compound & space group & case & functional & volume [A^3/atom] & observed \\
\hline
CoNi2Ga & P4/mmm & -3% strain applied along the [001] axis & DFT (r2SCAN) & 11.3 & - \\
NaCaP & P-62m & - & DFT (PBEsol) & 22.2 & - \\
HgPbS2 & P-4m2 & at 1 gigapascals & DFT-LDA & 28.2 & - \\
GeO2 & I4/m & - & DFT (PBEsol) & 11.5 & GeO2 (P42/mnm): volume = 9.21 Å³/atom (diffraction) \\
ordered In0.875Al0.125As & F-43m & - & hybrid DFT (HSE06) & 27.7 & - \\
As4Se3 & R-3m & - & rVV10 & 24.0 & - \\
In2AlNAs2 & I-4m2 & - & HISS & 21.3 & - \\
ordered Mg0.25Zn0.75Se0.25Te0.75 & R3m & - & DFT (PBEsol) & 27.6 & - \\
ordered In0.25Ga0.25Al0.5N & C2/m & at 4 gigapascals & PBE0 & 9.4 & - \\
ordered TiSi0.5Ge0.5O4 & I-4m2 & - & DFT (r2SCAN) & 10.1 & - \\
AuIn5 & P4/mmm & - & DFT (PBEsol) & 23.7 & - \\
Pd2Ga2Al & P-3m1 & - & DFT (r2SCAN) & 16.0 & - \\
Sb3GaSe4Te2 & Cm & - & r2SCAN+D3(BJ) & 28.6 & - \\
CaAg2Au3 & R3m & - & DFT (r2SCAN) & 19.8 & - \\
hR24-WB3 & - & - & WC & 9.1 & - \\
Mg2SnO4 & P-3m1 & - & DFT (r2SCAN) & 12.0 & - \\